First-principles data

Task: estimate the r2SCAN result for ordered W0.5Mo0.5 (Fd-3m, cubic).
Answer: cell parameter a 6.319 Å, theoretical density 14.73 g/cm³ and average nearest-neighbor distance 2.736 Å

Q: What does r2SCAN give for LuNiIn2 (Cmcm, orthorhombic) (-1.2% biaxial strain in the (001) plane)?
A: The cell parameter a is 4.191 Å, the length of lattice vector b is 10.13 Å, the cell length c is 7.438 Å, the theoretical density is 9.747 g/cm³, the average nearest-neighbor distance is 2.705 Å and the shortest In–X distance (X in the first shell) is 2.645 Å.

Q: What does PBEsol give for gamma′-Co4N?
A: The cell parameter a is 3.683 Å, the theoretical density is 8.304 g/cm³, the average nearest-neighbor distance is 1.994 Å, the shortest Co–X distance (X in the first shell) is 1.841 Å and the maximum distance from Co to its first-shell neighbors is 2.604 Å.
In experiments on it, a = 3.738 Å.

Q: What does HSE06 give for Ba5Se2S2Te (Immm)?
A: The cell parameter a is 4.673 Å, the length of lattice vector b is 6.659 Å, the cell length c is 23.41 Å, the theoretical density is 4.724 g/cm³ and the average nearest-neighbor distance is 3.251 Å.

Q: What does HSE06 give for Cd3BeS2Te2 (Pm, monoclinic) (-0.75% biaxial strain in the (001) plane)?
A: The cell parameter a is 7.240 Å, the length of lattice vector b is 4.196 Å, the cell length c is 7.466 Å, the theoretical density is 5.185 g/cm³, the average nearest-neighbor distance is 2.409 Å and the shortest Te–X distance (X in the first shell) is 2.449 Å.

Task: estimate the r2SCAN result for Li4UO5 (I4/m, tetragonal) (+0.75% biaxial strain in the (001) plane).
Answer: cell parameter a 6.740 Å, cell length c 4.422 Å, theoretical density 5.717 g/cm³, average nearest-neighbor distance 2.036 Å, shortest U–X distance (X in the first shell) 2.022 Å and maximum distance from U to its first-shell neighbors 2.211 Å
As measured, unstrained Li4UO5 (I4/m) has a = 6.736, c = 4.457 Å (298 K, powder neutron diffraction).

Task: estimate the PBEsol result for MgAu5Ag2 (I4/mmm, tetragonal).
Answer: cell parameter a 4.033 Å, cell length c 16.53 Å, theoretical density 15.13 g/cm³ and average nearest-neighbor distance 2.852 Å

Q: What does r2SCAN give for CaInSn (P63/mmc, hexagonal) (at 2 GPa)?
A: The cell parameter a is 5.113 Å, the cell length c is 6.840 Å, the theoretical density is 5.867 g/cm³, the average nearest-neighbor distance is 3.105 Å, the shortest Sn–X distance (X in the first shell) is 2.952 Å and the maximum distance from Sn to its first-shell neighbors is 3.420 Å.

Task: estimate the r2SCAN result for Si5S6 (C2/m, monoclinic) (+0.8% uniaxial strain along [100]).
Answer: cell parameter a 6.282 Å, length of lattice vector b 10.71 Å, cell length c 6.273 Å, theoretical density 2.750 g/cm³, average nearest-neighbor distance 2.341 Å and shortest Si–X distance (X in the first shell) 2.329 Å

Task: estimate the HSE06 result for KMg4PAs2 (P4/mmm, tetragonal) (at 1 GPa).
Answer: cell parameter a 4.357 Å, cell length c 10.11 Å, theoretical density 2.746 g/cm³, average nearest-neighbor distance 2.738 Å, shortest Mg–X distance (X in the first shell) 2.582 Å and maximum distance from Mg to its first-shell neighbors 2.714 Å

Task: estimate the HSE06 result for CaZrSiGeO7 (P1, triclinic).
Answer: cell parameter a 4.787 Å, length of lattice vector b 5.593 Å, cell length c 5.590 Å, theoretical density 4.000 g/cm³ and average nearest-neighbor distance 1.764 Å

Task: estimate the r2SCAN result for alpha-SrSiO3 (C2/c, monoclinic) (+2.4% uniaxial strain along [010]).
Answer: cell parameter a 12.30 Å, length of lattice vector b 7.330 Å, cell length c 10.82 Å, theoretical density 3.596 g/cm³, average nearest-neighbor distance 1.786 Å and shortest Sr–X distance (X in the first shell) 2.464 Å
When SrSiO3 (C2/c) is measured, a = 12.305, b = 7.129, c = 10.861 Å (single crystal, single-crystal diffraction, on the paper's own axes). When unstrained SrSiO3 (monoclinic, C2/c) is measured, the density is 3.65 g/cm³.

Q: What does r2SCAN give for Ca2TaO3 (Immm) (at 12 GPa)?
A: The cell parameter a is 3.046 Å, the length of lattice vector b is 4.513 Å, the cell length c is 10.08 Å, the theoretical density is 7.407 g/cm³, the average nearest-neighbor distance is 2.244 Å and the shortest Ca–X distance (X in the first shell) is 2.257 Å.

Q: What does r2SCAN give for WMoRuCu (Pmm2, orthorhombic) (at 2.5 GPa)?
A: The cell parameter a is 2.750 Å, the length of lattice vector b is 4.338 Å, the cell length c is 4.726 Å, the theoretical density is 13.09 g/cm³, the average nearest-neighbor distance is 2.666 Å and the shortest W–X distance (X in the first shell) is 2.697 Å.

Q: What does PBEsol give for TiAu2 (I4/mmm, tetragonal) (-0.75% biaxial strain in the (110) plane)?
A: The cell parameter a is 3.418 Å, the cell length c is 8.436 Å, the theoretical density is 14.89 g/cm³, the average nearest-neighbor distance is 2.776 Å, the shortest Ti–X distance (X in the first shell) is 2.776 Å and the maximum distance from Ti to its first-shell neighbors is 2.827 Å.
In experiments on unstrained TiAu2 (I4/mmm), a = 3.43, c = 8.538 Å (diffraction).

Q: What does r2SCAN give for Si7Ge2Sn5 (R3m) (at 4 GPa)?
A: The cell parameter a is 4.086 Å, the cell length c is 70.16 Å, the theoretical density is 4.593 g/cm³, the average nearest-neighbor distance is 2.438 Å, the shortest Si–X distance (X in the first shell) is 2.310 Å and the maximum distance from Si to its first-shell neighbors is 2.550 Å.

Q: What does HSE06 give for ordered BeS0.5Se0.5 (I-42d, tetragonal)?
A: The cell parameter a is 4.997 Å, the cell length c is 9.987 Å, the theoretical density is 3.438 g/cm³, the average nearest-neighbor distance is 2.138 Å, the shortest S–X distance (X in the first shell) is 2.112 Å and the maximum distance from S to its first-shell neighbors is 2.112 Å.

Q: What does r2SCAN give for CdHg2S2Se (R3m, rhombohedral) (-1.5% biaxial strain in the (0001) plane)?
A: The cell parameter a is 4.185 Å, the cell length c is 31.61 Å, the theoretical density is 6.824 g/cm³, the average nearest-neighbor distance is 2.565 Å, the shortest S–X distance (X in the first shell) is 2.541 Å and the maximum distance from S to its first-shell neighbors is 2.572 Å.

Q: What does r2SCAN give for MnNbO3 (R-3c, rhombohedral) (spins ferromagnetic)?
A: The cell parameter a is 5.363 Å, the cell length c is 14.01 Å, the theoretical density is 5.593 g/cm³ and the average nearest-neighbor distance is 2.039 Å.

Q: What does r2SCAN give for ZrMoCN (R3m, rhombohedral)?
A: The cell parameter a is 3.183 Å, the cell length c is 15.51 Å, the theoretical density is 7.806 g/cm³ and the average nearest-neighbor distance is 2.213 Å.

Task: estimate the PBEsol result for MnFe3 (Pmmn, orthorhombic).
Answer: cell parameter a 3.855 Å, length of lattice vector b 4.876 Å, cell length c 4.216 Å, theoretical density 9.326 g/cm³ and average nearest-neighbor distance 2.385 Å

Task: estimate the HSE06 result for Pb4Cd2Se3Te3 (Cm, monoclinic).
Answer: cell parameter a 14.47 Å, length of lattice vector b 4.392 Å, cell length c 12.36 Å, theoretical density 7.805 g/cm³, average nearest-neighbor distance 2.993 Å and angle between the a and c axes of the conventional cell 115.0 degrees

Task: estimate the HSE06 result for ScInPbCl6 (P312) (+0.5% uniaxial strain along [0001]).
Answer: cell parameter a 7.120 Å, cell length c 6.799 Å, theoretical density 3.225 g/cm³, average nearest-neighbor distance 2.632 Å, shortest Sc–X distance (X in the first shell) 2.505 Å and maximum distance from Sc to its first-shell neighbors 2.505 Å

Q: What does PBEsol give for cubic quadruple perovskite CaMn7O12 (remark: not the ground state)?
A: The cell parameter a is 7.316 Å, the theoretical density is 5.229 g/cm³ and the average nearest-neighbor distance is 1.958 Å.